Computed values

With DFT (LDA), we obtain for a sheet of SSe7Sn3V [Pm] (1 layer thick) a density of states within about 0.2 eV of the Fermi level of 0.301 states/eV per atom, a spin polarisation near the Fermi level of 60.85 % and a largest spin moment on one atom of 0.972 μB. Calculations on a (10-10) film of MgCd2S3 (about 10 Å thick ({211} on the underlying cubic axes)) with DFT (LDA) yield an ionization potential of 5.36 eV. With DFT-HSE06, we obtain for the (100) surface of Pt8In [I4/mmm] (12.6 Å film) a work function of 5.20 eV. With EAM (force field), we obtain for Co2Pt4Ni3 [C2/m] an elastic Debye temperature of 274.9 K. Calculations on the (001) surface of bismuth orthoborate (BiBO3) [P21/c] (7.9-Å-thick slab) with DFT-PBEsol yield a computed smallest direct gap of 3.309 eV. With EAM (force field), we obtain for TaWMo4Al2 [R-3m] a volume of 16.5 Å³ per atom. With HISS+SOC, we obtain for Al5Ga [P-6m2] a computed band gap of 0.00 eV. With DFT-HSE06, we obtain for the (311) surface of Li2O [Fm-3m] (5.5 Å film) an electron affinity of 1.10 eV. Calculations on Ni incorporated on the Pt sublattice (site 1 of 2) in CrPt3 [I4/mmm] (substitution level 1/24) with DFT-PBEsol yield a density of states within about 0.4 eV of the Fermi level of 1.057 states/eV per atom, a spin polarisation near the Fermi level of 2.42 % and a largest spin moment on one atom of 2.532 μB. Calculations on a neutral W vacancy (8-fold site) in B3W2 [Imm2] (boron-rich, 25 atoms/cell) with TM (remark: doubtful: it includes the strain energy of another functional's geometry) yield a formation energy of 3.19 eV. With DFT-PBEsol, we obtain for a neutral Sc vacancy (13-fold site) in MgSc3Au2 [P4/mmm] (54-atom cell, from the pure elements) a formation energy of 1.36 eV. With mTASK, we obtain for the (010) surface of potassium tribromide (KBr3) [P-1] (12.3-Å-thick slab) an ionization potential of 6.19 eV. With GFN1-xTB (tight binding), we obtain for AsB7P4Sb2 [Cm] a computed widest gap near the Fermi level of 1.324 eV and a computed gap between filled and empty levels of 1.324 eV. With SG4, we obtain for the (110) surface of C3N2Zr6 [C2/m] (14.1-Å-thick slab) a computed band gap of 0.00 eV. With DFT-r2SCAN, we obtain for the (010) surface of AlIn3N3P [Cm] (10.7-Å-thick slab) a mean distance to the nearest neighbour of 1.980 Å, a distance between the film's outermost nuclei of 10.36 Å and a shortest distance between two atoms of 1.652 Å. Calculations on neutral Be on the Zn site in Be2Te3Zn [Cc] (36-atom simulation cell, with respect to the elemental phases) with DFT-HSE06 (remark: doubtful: it includes the strain energy of another functional's geometry) yield a formation energy of 0.31 eV. Calculations on a (010) film of Ag2AlF5 (thickness ≈ 14 Å, indices referred to the ordered cell, Br substituted for the outermost F) with PBEsol+D3 yield an electron affinity of 5.77 eV. With DFT-r2SCAN, we obtain for RbCuCl3 [I4/mcm] a volume of 24.1 Å³ per atom. In the lab, RbCuCl3 (Pbcn) shows a volume of 25.63 Å³/atom (diffraction). Calculations on Te incorporated on the Ag sublattice in silver(I) dicyanamide (AgC2N3) [Pnma] (substitution level 1/8) with DFT-HSE06 (remark: doubtful) yield a net spin moment of the cell of 1 μB. Calculations on the (110) surface of Y5SnS4 [I4/m] (12.5 Å film) with WC yield a density of states within about 0.2 eV of the Fermi level of 0.419 states/eV per atom. Calculations on the (100) surface of B2Ni5Zr [Immm] (8.4-Å-thick slab) with HISS (remark: doubtful: it includes the strain energy of another functional's geometry) yield a surface energy of 2.51 J/m². Calculations on Ag3Cu2IrNi6 [Immm] with optPBE-vdW (remark: doubtful: it includes the strain energy of another functional's geometry) yield a formation energy of 0.23 eV per atom. With DFT-r2SCAN, we obtain for TaNbSe8 [P422] a computed band gap of 0.00 eV. Calculations on a neutral S vacancy (site 2 of 3) in a sheet of ZnPS3 (30-atom cell) with HISS yield a computed widest gap near the Fermi level of 4.073 eV and a computed gap between filled and empty levels of 4.073 eV.